First-principles data

- nitratine (NNaO3) in R-3c, under an applied pressure of 6 GPa: DFT (LDA) lowest optical-branch frequency at the BZ center (negative for an imaginary mode) -51.00 1/cm
- Sn3GeO8 in Pmm2: MACE-MPA-0 (machine-learned potential) ΔE relative to the Immm configuration 6.039 meV per atom
- CaMnS3 in P63mc: DFT (LDA) (remark: doubtful) density of states within about 0.2 eV of the Fermi energy 0.213 states/eV per atom, spin polarization P close to the Fermi level -30.79 %
- TiMo2ReS8 in Pmm2, +1% biaxial strain in the (010) plane: PBE+D3(BJ) lattice parameter a 3.218 angstrom, b lattice parameter 11.65 angstrom, unit-cell edge length c 5.579 angstrom, ρ_calc 5.418 g/cm3, mean nearest-neighbour distance 2.396 angstrom, minimum first-shell coordination distance d_min of Re 2.390 angstrom
- SnSi7 in P3m1, +1% biaxial strain in the (0001) plane: DFT-r2SCAN lattice strain perpendicular to the (0001) planes -0.334 %
- Bi2GeTe4, 2D sheet, +1.6% in-plane biaxial strain: HSE06@PBE (remark: doubtful) electron affinity (EA) 4.86 eV
- Cd2S3SeZn2 in P3m1, uniaxial strain ε = +1% along [0001]: Stillinger-Weber (force field) volume per atom 23.2 Å³/atom
- delta-NW in P-6m2, (11-20) in-plane biaxial strain of -0.5%: DFT-PBEsol density of states within about 0.2 eV of the Fermi energy 0.488 states/eV per atom, mean Fermi speed 7.302 10⁵ m/s, ΔE vs. the undeformed cell 1.350 meV per atom, mean biaxial stress (tension positive) -4.117 GPa
- AlIn4PSb4 in P4mm, under an applied pressure of 8 GPa: DFT-PBEsol (remark: doubtful) density of states within about 0.2 eV of the Fermi energy 0.472 states/eV per atom
- Ba2CuTe3 in P-6, under an applied pressure of 6 GPa: DFT-PBE computed bandgap 0.00 eV
- rock-salt PbTe: PET-OMAD-S (machine-learned potential) volume per atom 33.4 Å³/atom; vs measured: volume 29.18 Å³/atom (diffraction)
- HfZrO4 in P-4m2, -0.8% uniaxial strain along [110]: DFT-PBE ΔE vs. the undeformed cell 1.019 meV per atom, uniaxial tensile stress (negative in compression) -3.281 GPa
- ordered GeS0.25Se0.75 in Pm, under an applied pressure of 1 GPa: DFT-HSE06 computed bandgap 1.18 eV; vs measured: GeS0.25Se0.75 (alloy, Pnma): band gap 1.27 eV (nanostructure, diffuse reflectance)
- GaInPt in F-43m: DFT-PBEsol computed bandgap 0.00 eV
- alpha-Ge2Mo, uniaxial ε_[100] = +3.6%, ε_⊥ = 0: DFT-PBEsol density of states within about 0.4 eV of the Fermi energy 0.173 states/eV per atom, ΔE vs. the undeformed cell 17.55 meV per atom, uniaxial tensile stress (negative in compression) 9.804 GPa
- Cd2LiPt in Fm-3m, with the lattice vectors of LiPtIn2: DFT-PBEsol lowest optical-branch frequency at the BZ center (negative for an imaginary mode) 116.7 1/cm
- tetradymite-type Sb2SeTe2 in R-3m, +1% biaxial strain in the (0001) plane: DFT (LDA) volume per atom 29.7 Å³/atom; vs measured: unstrained Sb2SeTe2 (R-3m): volume 30.32 Å³/atom (302 K, diffraction)
- Fe3Co2Pt in Cmmm: MACE-MPA-0 (machine-learned potential) (remark: doubtful: it relaxed to a cell whose proportions differ from the given one's by over 8%) lowest optical-branch frequency at the BZ center (negative for an imaginary mode) 85.69 1/cm
- cubic O3RuSr: DFT-HSE06 largest on-site spin moment 1.113 μB; vs measured: O3RuSr (Pnma): ordered moment 1.4 μB (for Ru, neutron powder diffraction)
- V3PdHg8 in P4/mmm, on the lattice of V3PdZn8: optB88-vdW (remark: doubtful: the average over energy may be far from the value at the Fermi level itself, and can even change the other way) density of states within about 0.4 eV of the Fermi energy 0.681 states/eV per atom
- ordered Hf0.375Ti0.625N in P4mm: SevenNet-l3i5 (machine-learned potential) volume per atom 10.5 Å³/atom
- Ba2GaO6Os in Fm-3m: DFT-PBEsol (remark: not the ground state; without LO-TO splitting) highest-frequency Γ mode without LO–TO splitting 765 1/cm
- orthorhombic Se2Si, (001) in-plane biaxial strain of +1.5%: CHGNet 0.3.0+D3(BJ) (machine-learned potential) (remark: without LO-TO splitting) highest-frequency Γ mode without LO–TO splitting 402 1/cm; vs measured: unstrained Se2Si (bulk chain structure of edge-sharing tetrahedra, Ibam): highest zone-centre phonon 515 cm⁻¹ (Raman)
- GeMgO6Sn2 in R3: DFT-PBE (remark: doubtful: the result may have an error that comes from the set-up or the analysis) average distance from the Sn site to its first coordination shell 2.105 angstrom